Computed values

Compound  Space group  System  Theory  Remark  Result  measured
Mg2PtPb  P63/mmc  at 0.5 GPa  GGA-PBEsol  -  unit-cell edge length a 4.718 Å; cell length c 8.404 Å; mass per unit volume 9.242 g/cc; average nearest-neighbor distance ⟨dNN⟩ 2.721 Å; shortest Mg–X distance (X in the first shell) 2.720 Å; distance from Mg to its farthest first-shell neighbor 3.101 Å  -
Sn3Ge3N8  R-3m  -  GGA-PBEsol  -  electron effective mass m* 0.14 m0  -
InAl5N4As2  No. 8  -2.4% [001] uniaxial strain  PET-MAD-S 1.6 (machine-learned potential)  -  V/N 14.5 Å³ per atom  -
ordered Zr0.75Hf0.25  No. 221  -  GGA-PBE  without LO-TO splitting  top zone-centre optical mode 169 cm^-1  -
ZnCu  P4mm  -  GGA-PBEsol  doubtful  density of states N(E) averaged over approximately EF ± 0.2 eV 0.239 states/eV per atom  -
A15 Ta3Si  Pm-3n  -  r²SCAN  -  E_f -0.29 eV/atom  Ta3Si (P42/n): formation enthalpy = -0.4 eV/atom (298 K)
AlLa3C  No. 221  ε_biax = -3% in the (001) plane  GGA-PBE  -  V/N 27.0 Å³ per atom  -
WZrN2  No. 174  (0001)-plane biaxial strain: -3%, cell clamped out of plane  GGA-PBE  -  density of states N(E) averaged over approximately EF ± 0.4 eV 0.152 states/eV per atom; elastic strain energy 47.51 meV per atom; average in-plane stress (tensile positive) -22.40 GPa  -
calcium magnesium nitride  No. 164  -  r²SCAN  -  hole effective mass mh* harmonically averaged over directions 0.585 m0; arithmetic mean of the Voigt and Reuss shear moduli 83.66 GPa; Young's modulus E in the Hill approximation 201.0 GPa; second-order elastic constant C11 232.1 GPa; second-order elastic constant C12 64.83 GPa  -
Na2O  Pn-3m  -  GGA-PBEsol  -  V/N 21.0 Å³ per atom  Na2O (Fm-3m): volume = 14.25 Å³/atom (diffraction)
bromine(III) fluoride  No. 36  -  r²SCAN+rVV10  doubtful: it relaxed to a cell whose proportions differ from the given one's by over 8%  V/N 14.6 Å³ per atom  volume = 16.07 Å³/atom (diffraction)
Co2NBr  No. 115  -  GGA-PBEsol  without LO-TO splitting  top zone-centre optical mode 699 cm^-1  -